Simulation summary

Compound & Space group & Theory & Result & experimental value \\
\hline
HfPd$_6$Sn & P4/mmm, #123 & r2SCAN & total magnetic moment per atom 0.00 μB/atom & - \\
monoclinic BiMnO$_3$ & C2/c, #15 & r2SCAN & largest site-resolved magnetic moment 3.81 μ_B; μ_0M_s 0.76 T; energy of the lowest non-ferromagnetic order relative to the ferromagnetic state 55 meV per magnetic atom & saturation moment per atom 0.72 μB (monoclinic distorted perovskite, ceramic, 5 K, magnetometry); BiMnO3 (monoclinic perovskite, C2): ordered moment 3.2 μB (for Mn, 20 K, neutron powder diffraction) \\